First-principles data

When Pb₂SSe (R-3m) (at 1 GPa) is calculated with MACE-MPA-0 (machine-learned potential), the lowest Γ-point phonon frequency excluding acoustic modes (imaginary reported as negative) is 48.56 cm-1.
We ran MACE-MPA-0 (machine-learned potential) on B2 CaHg (remark: without LO-TO splitting) and found that its highest phonon wavenumber at q = 0 (without LO–TO splitting) is 113 cm-1.
We ran MS2 on Zr₂TiNbC₂Si₂ (Pmm2) (-0.8% biaxial strain in the (010) plane) and found that its DOS within ~0.2 eV of EF is 0.464 states/eV per atom.
We ran MS2 on MgGeN₂ (P3m1) and found that its volume is 12.0 Å^3/atom.
We ran PBE+D3 on BiSbSeTe₂ (C2/m) (-3% biaxial strain in the (100) plane) and found that its volume is 31.9 Å^3/atom.
When GeSi₆C (Pm) (+3% biaxial strain in the (010) plane) is calculated with PET-OMat-S (machine-learned potential), the strain-induced change in total energy is 20.71 meV/atom and the mean in-plane stress σ∥ (positive = tensile) is 5.914 GPa.
When cubic Na₃SbSe₄ (I-43m) (+1.2% biaxial strain in the (001) plane) is calculated with PBE (remark: doubtful), the mean clamped-ion dielectric constant is 5.954 and the isotropically averaged refractive index n(λ → ∞) is 2.440.
When the barium strontium ruthenium oxide BaSrRu₂O₆ (Amm2) (-0.5% biaxial strain in the (010) plane) is calculated with SevenNet-l3i5 (machine-learned potential), the volume is 13.0 Å^3/atom.
When Lu2Ge2O5 (P-3m1) is calculated with PBE, the calculated VBM–CBM gap is 0.79 eV.
We ran PBE on sinoite (Si₂N₂O) (+2% uniaxial strain along [100], other dimensions held) and found that its ⟨dNN⟩ is 1.686 Å, its min. Si–1NN distance is 1.651 Å and its largest Si–ligand distance in the first coordination shell is 1.749 Å.
We ran PBE on L10 CoPt (P4/mmm) (spins ferromagnetic) and found that its DOS within ~0.4 eV of EF is 1.143 states/eV per atom, its spin polarization near the Fermi level is -55.10 % and its maximum spin magnetic moment on a single atom is 1.869 Bohr magnetons. As measured, CoPt (P4/mmm) has an ordered moment of 1.7 μB (for Co, on a powder).
When PtIn2 (Fm-3m) is calculated with MACE-MPA-0 (machine-learned potential), the lowest Γ-point phonon frequency excluding acoustic modes (imaginary reported as negative) is 126.8 cm-1.
When TiSe (P63/mmc) (+2.4% biaxial strain in the (0001) plane) is calculated with r2SCAN+rVV10, the volume is 17.5 Å^3/atom. Experiment gives unstrained TiSe (P63/mmc) a volume of 17.06 Å³/atom (diffraction).
When a sheet of TaTe2 (+4.5% biaxial strain in its plane) is calculated with r²SCAN, the work function is 5.17 eV.
We ran PBEsol on PbHgSeTe (P4/mmm) (at 4 GPa) and found that its lattice constant a is 4.271 Å, its c-axis length is 5.802 Å, its mass per unit volume is 9.641 g/cc, its ⟨dNN⟩ is 2.901 Å, its min. Hg–1NN distance is 2.901 Å and its largest Hg–ligand distance in the first coordination shell is 3.020 Å.
When the calcium ruthenium titanium oxide CaRu₂TiO₆ (R32) is calculated with PBE, the DOS within ~0.2 eV of EF is 0.601 states/eV per atom, the spin polarization near the Fermi level is -41.13 % and the maximum spin magnetic moment on a single atom is 0.687 Bohr magnetons.
We ran SevenNet-0 (machine-learned potential) on InBNP (P3m1) and found that its lowest Γ-point phonon frequency excluding acoustic modes (imaginary reported as negative) is 113.8 cm-1.
We ran HSE06 on BAsO₄ (I-4) (on the lattice of BPO4) and found that its calculated VBM–CBM gap is 6.41 eV.
When In₂AsP (P-4m2) is calculated with PBE, the volume is 28.0 Å^3/atom.
We ran PBE+D3(BJ) on Au2In3Sn (R3m) (remark: doubtful: it includes the strain energy of another functional's geometry) and found that its enthalpy of formation is -0.18 eV atom⁻¹.
When the scandium titanium nitride ScTiN₂ (P4mm) is calculated with PET-OMat-S (machine-learned potential), the bulk modulus K is 223 GPa.
We ran LAK on FeMn₂Ni intermetallic (P4/mmm) (remark: not the ground state) and found that its magnetic moment per atom is 2.52 μ_B/atom.
When Sn₂GeSi (P3m1) is calculated with PBE (remark: without LO-TO splitting), the highest phonon wavenumber at q = 0 (without LO–TO splitting) is 324 cm-1.
We ran Stillinger-Weber (force field) on a nanosheet of tungsten molybdenum selenide WMoSe₄ (-0.75% uniaxial strain in its plane, at right angles to a shortest lattice vector) and found that its lowest Γ-point phonon frequency excluding acoustic modes (imaginary reported as negative) is 122.0 cm-1.